When tetragonal Al2BiP (space group I-42d) is calculated with HSE06+D3, the cell volume per atom is 24.4 Å³ per atom.
When Sr<sub>2</sub>RaO<sub>3</sub> (space group P-3m1) is calculated with r2SCAN, the cell volume per atom is 19.1 Å³ per atom.
When NiCa<sub>2</sub>Si (space group Pnma) is calculated with r2SCAN, the cell volume per atom is 23.4 Å³ per atom.
When NpGdTe<sub>4</sub> (space group Imm2) is calculated with r2SCAN, the cell volume per atom is 31.7 Å³ per atom.
When Y<sub>3</sub>SiS<sub>2</sub> (space group Immm) is calculated with r2SCAN, the cell volume per atom is 22.6 Å³ per atom.
When Ag<sub>6</sub>TeO<sub>8</sub> (space group R-3) is calculated with r2SCAN+rVV10, the cell volume per atom is 13.4 Å³ per atom.
When InScCs<sub>2</sub>F<sub>6</sub> (space group Fm-3m) is calculated with r2SCAN+rVV10, the cell volume per atom is 19.7 Å³ per atom.
We ran PBEsol on Zn<sub>5</sub>Ag (space group P-62m) and found that its cell volume per atom is 14.3 Å³ per atom.
When Li<sub>2</sub>Na<sub>2</sub>B<sub>2</sub>O<sub>5</sub> (space group Cmcm) is calculated with r2SCAN, the cell volume per atom is 9.9 Å³ per atom. When it is measured, the volume is 10.07 Å³/atom (296 K, diffraction).
We ran r2SCAN+rVV10 on 1T-GeTe2 (space group P-3m1) and found that its cell volume per atom is 28.4 Å³ per atom.
When BiY<sub>4</sub>Te<sub>3</sub> (space group I4/mmm) is calculated with r2SCAN+D4, the cell volume per atom is 29.6 Å³ per atom.
We ran r2SCAN on Ge3Si (space group P-4m2) and found that its cell volume per atom is 22.0 Å³ per atom.